DFT results

crystal; space group; case; functional; remark; result; experiment
Pd2Ni5; Immm; -; optB88-vdW; -; magnetic moment 0.57 Bohr magnetons per atom; -
Cd10SSe9; Cm; -; SevenNet-0 (machine-learned potential); without LO-TO splitting; highest phonon wavenumber at q = 0 (without LO–TO splitting) 240 cm-1; -
rock-salt barium selenide; -; at 1 GPa; LAK; without LO-TO splitting; highest phonon wavenumber at q = 0 (without LO–TO splitting) 111 cm-1; BaSe (Fm-3m) at ambient pressure: highest zone-centre phonon 100 cm⁻¹ (infrared reflection TO mode)
AuGaO2; P3m1; -; PBE+D3(BJ); doubtful; density of electronic states g(E) within roughly 0.2 eV on either side of the Fermi level 0.294 states/eV per atom; -
Zn2ZrTiO6; No. 12; +1% biaxial strain in the (001) plane; PBE; -; volume 13.0 Å³ per atom; -
molybdenum phosphide; No. 187; -; vdW-DF-cx; -; "density of electronic states g(E) within roughly 0.2 eV on either side of the Fermi level 0.389 states/eV per atom; avg. Fermi velocity vF 6.213 10⁵ m/s"; -
tantalum diselenide; No. 12; -; PBE+D3(BJ); -; E_f -0.80 eV/atom; -
Hg2ZnS2Se; I-4m2; -; PBEsol; -; volume 24.2 Å³ per atom; -
Nb5C6; No. 193; -; PBEsol; -; volume 11.7 Å³ per atom; -
BiNiO3; R3c; +4.5% biaxial strain in the (11-20) plane; PBE; -; theoretical energy band gap 0.00 eV; unstrained BiNiO3 (triclinic distorted perovskite, P-1): band gap 1.1 eV (powder, soft X-ray emission and absorption)
GeSi3; No. 42; -1.5% uniaxial strain along [001]; PBE; -; "elastic strain energy 1.487 meV per atom; uniaxial stress (+ tensile, − compressive) -1.399 GPa"; -
HfVO4; R-3m; -; PBEsol; -; volume 9.7 Å³ per atom; -
rhombohedral bismuth(III) selenide; No. 166; +0.8% biaxial strain in the (0001) plane; PBE+D3(BJ); doubtful: the gap is so narrow that the bands may be crossed or inverted; theoretical Eg (direct) 0.115 eV; unstrained Bi2Se3 (tetradymite, R-3m): band gap 0.27 eV (298 K)
SnSc2S2Te2; I-4m2; -; PBE; -; "ρ 4.643 g/cm^3; ⟨dNN⟩ 2.710 angstrom; unit-cell parameter a 5.929 angstrom; lattice constant c 10.74 angstrom; mean distance d_avg of the 6 nearest atoms from the Sc site 2.875 angstrom"; -
La2Co2O3Se2; I4/mmm; no spin; LDA; -; volume 14.7 Å³ per atom; La2Co2O3Se2 (I4/mmm): volume 16.95 Å³/atom (diffraction)
Sr2HfSiO6; No. 225; -; r2SCAN; -; E_f -3.38 eV/atom; -
HfZr3S8; No. 111; at 1.5 GPa; HSE06@PBE; -; theoretical Eg (direct) 2.077 eV; -
TaNbO5; No. 6; -; GW (G0W0 from PBE); -; theoretical energy band gap 3.06 eV; -
molybdenum(VI) oxide; -; 2D sheet; HSE03; -; ionization energy 9.42 eV; -
YSc2InN4; No. 119; -; PBE; doubtful: it includes the strain energy of another functional's geometry; E_f -1.25 eV/atom; -
Mn5Fe5B4Si2; Cm; -3% biaxial strain in the (001) plane; PBEsol; -; "distance from iron to the furthest atom in its first coordination sphere 2.515 angstrom; out-of-plane strain normal to (001) 2.175 %"; -
thortveitite-type Cd2As2O7; C2/m; +0.75% biaxial strain in the (001) plane; PBE; -; volume 14.6 Å³ per atom; unstrained Cd2As2O7 (C2/m): volume 13.55 Å³/atom (293 K, diffraction)
IrAg; No. 187; on the lattice of CoAg; WC; -; theoretical energy band gap 0.00 eV; -
Fe3GaN; No. 221; -; PBE; -; "density of electronic states g(E) within roughly 0.2 eV on either side of the Fermi level 0.574 states/eV per atom; spin polarisation near the Fermi level -22.90 %; max. atomic spin moment ms 1.928 Bohr magnetons"; -
HfSn3O8; No. 10; -; PBE; -; me* 0.24 mₑ; -
rutile-type zirconium dioxide; -; +2.4% biaxial strain in the (001) plane; PBEsol; -; theoretical energy band gap 3.47 eV; unstrained ZrO2 (phase not stated): band gap 5.8 eV
SnSiO4; No. 173; -1% biaxial strain in the (0001) plane; LDA; -; theoretical Eg (direct) 2.897 eV; -
NbWTaSi6; No. 107; -; r2SCAN; -; volume 14.2 Å³ per atom; -
HfZr3C3N; No. 160; +1.6% biaxial strain in the (0001) plane; r2SCAN; -; out-of-plane strain normal to (0001) -0.784 %; -
FeNi2; I4/mmm; on the lattice of PtNi2; EAM (force field); without LO-TO splitting; highest phonon wavenumber at q = 0 (without LO–TO splitting) 229 cm-1; -
Sn2Ge5Si; No. 160; -; GFN1-xTB (tight binding); -; volume 26.0 Å³ per atom; -
BiSbSTe2; -; sheet; r2SCAN; doubtful; ionization energy 6.11 eV; -